Crystal	Symmetry	Case	Theory	Remark	Maximum zone-center phonon frequency (no LO-TO splitting) [cm-1]	experiment
MgF2	Imma	started as Imma	PBE	without LO-TO splitting	625	MgF2 (P42/mnm): highest zone-centre phonon 515 cm⁻¹ (polarized Raman scattering at room temperature)